Computed values

ordered Mg0.25Zn0.75O in R3m, rhombohedral, neutral zinc self-interstitial, 32-atom cell by DFT (PBE) -> calculated widest gap near the Fermi level 0.698 eV, calculated gap between filled and empty levels 0.000 eV [measured: Mg0.25Zn0.75O (alloy, P63mc): band gap = 3.83 eV (film, optical absorption)]
Ga3AlAs3Sb in P3m1, (11-20) surface, 10.3 Å film by PBE+D4 -> electron affinity 3.83 eV
Sc2GaN3 in P-3m1, trigonal, under -0.5% of biaxial strain in the (0001) plane ({111} on the underlying cubic axes) by DFT (PBE) -> calculated widest gap near the Fermi level 0.769 eV, calculated gap between filled and empty levels 0.769 eV
Li2RuSb2 in Cmcm, (010) surface, 21.0 Å film by DFT (PBEsol) -> work function 3.82 eV
ordered Na0.5Li0.5H2N in Fdd2, orthorhombic by DFT (r2SCAN) -> volume 9.3 Å³ per atom
HfPtSi in Pnma, orthorhombic, silver atom occupying a platinum lattice site, 1 in 8 by DFT (PBE) -> substitution energy 2.34 eV
IrPtSi2 in P2_1/m, monoclinic, (010) surface, 7.1 Å film by DFT (PBEsol) -> surface energy 2.17 J/m²
NbFeSb in F-43m, W substituting for Nb, 1 in 8 by DFT (PBE) -> lattice constant a 5.945 Å, mean distance from the doped site to its 4 nearest neighbours 2.529 Å, change in volume per atom -0.388 %
ordered TiNiSi0.75Ge0.25 in P-43m, cubic by DFT (PBE) (remark: doubtful: it includes the strain energy of another functional's geometry) -> energy of mixing from TiNiSi and TiNiGe in the F-43m structure 0.424 meV/atom
C in Fd-3m, (111) surface, 12.3 Å film, hydrogen-capped by r2SCAN+D4 -> ionization potential 3.57 eV
L10 NiFe in P4/mmm, tetragonal, (110) surface, 5.2 Å film by WC -> net moment 1.74 μB per atom
α-GeTe in R3m, neutral Ge-on-Te antisite, under -1.5% of biaxial strain in the (0001) plane, 32-atom cell by DFT (PBE) -> calculated gap between filled and empty levels 0.000 eV